## Cs₂GeCl₅Br (#107), Se on the Br site, 1 in 4
r2SCAN0 results
computed energy of the lowest unoccupied state relative to the highest occupied state: 2.649 eV
net spin magnetization integrated over the cell: 1 μB
largest single-site spin moment (m_max): 0.555 μB

## CuGaW₂O₈ (#15), Zn on the Ga site, 1 in 4
PBEsol results
net spin magnetization integrated over the cell: 1 μB
largest single-site spin moment (m_max): 0.221 μB

## VHf₂TaC₄(112̄0) surface (#166), 7.9 Å film
LDA results
remark: doubtful: it includes the strain energy of another functional's geometry
surface energy γ: 3.65 J/m^2

## EuIn4 (C2/m), (110) surface, 8.8 Å film
HSE06 results
density of states within about 0.2 eV of the Fermi energy: 0.379 states/eV per atom
spin polarization P close to the Fermi level: -2.70 %
largest single-site spin moment (m_max): 7.033 μB

## Cs3MnH5 (I4/mcm), Ba substituting for Cs (8-fold site), 1 in 12
HSE06 results
ΔE_sub: -0.05 eV

## AgTl₂CrCl₆(010) surface (#12), 13.8 Å film
PBEsol results
IP: 6.17 eV

## GaAsO₄ (#20)
MACE-MPA-0+D3(BJ) (machine-learned potential) results
average volume per atom: 15.5 Å³/atom
measured: GaAsO4 (P3121): volume = 13.61 Å³/atom (173 K, diffraction)

## Ga₇N₃As₄ (#146), O on the N site, 1 in 6
mBEEF results
remark: doubtful: it includes the strain energy of another functional's geometry
ΔE_sub: -1.39 eV

## monoclinic AlNbO4 (C2/m), Hf substituting for Nb, 1 in 6
r²SCAN results
computed maximum gap around the Fermi energy: 3.212 eV
computed energy of the lowest unoccupied state relative to the highest occupied state: 0.893 eV

## Sr2Pd (Pnma)
PBEsol results
average volume per atom: 31.2 Å³/atom

## MgNbPt₂ (#123)
MS-PBEl results
computed band-gap energy: 0.00 eV

## GaAl₂AsSb₂ (#156), Sn on the Al site (site 1 of 4), 1 in 16
HSE06 results
remark: doubtful
net spin magnetization integrated over the cell: 0.000 μB
largest single-site spin moment (m_max): 0.000 μB

## Cu₂SnS₃(100) surface (#36), 17.0 Å film
r²SCAN results
IP: 4.98 eV
measured: Cu2SnS3 (Cc): ionisation energy = 5.18 eV (powder, photoemission yield spectroscopy)

## CaIn₂As₂O₇ (#155), Ir on the As site, 1 in 6
LDA results
remark: doubtful: it includes the strain energy of another functional's geometry
ΔE_sub: 4.12 eV

## Fe5Si (P-3m1)
PBEsol+SOC results
total magnetic moment per atom: 1.58 μ_B/atom

## Ti₂Co₃Sn₂ (#160)
PBEsol results
lattice constant a: 4.194 Å
lattice constant c: 20.35 Å

## TiAuZn₂ (#225), neutral Au-on-Zn antisite defect, 32-atom cell, from the pure elements
SevenNet-0 (machine-learned potential) results
E_f: -0.58 eV

## Cs₂Se₂O₅ (#1), Sb on the Se site (6-fold site), 1 in 6
PBEsol results
net spin magnetization integrated over the cell: 1 μB
largest single-site spin moment (m_max): 0.269 μB

## Y₂Cu₃Zn₄Al (#115)
r²SCAN results
density of states within about 0.4 eV of the Fermi energy: 0.512 states/eV per atom

## Ga4Al4NP7 (P1)
HISS results
computed maximum gap around the Fermi energy: 1.402 eV
computed energy of the lowest unoccupied state relative to the highest occupied state: 1.402 eV

## AlBP₂(100) surface (#31), 12.1 Å film
r²SCAN results
CBM depth below vacuum: 3.84 eV

## PtSn₂Nb₂S₁₀ (#8), free-standing 2D crystal, 1 layer
LDA results
remark: doubtful: the gap is so narrow that the bands may be crossed or inverted
computed band-gap energy: 0.02 eV

## La₂Nb₂O₅S₂ (#139), neutral vacancy on the S sublattice, 33-atom cell, from the pure elements
optB88-vdW results
remark: doubtful: it includes the strain energy of another functional's geometry
E_f: 4.28 eV

## BaZrIr (#129)
r²SCAN results
lattice constant a: 4.691 Å
lattice constant c: 7.710 Å
ρ_calc: 8.237 g/cm³
average nearest-neighbor distance: 2.996 Å
minimum interatomic distance: 2.687 Å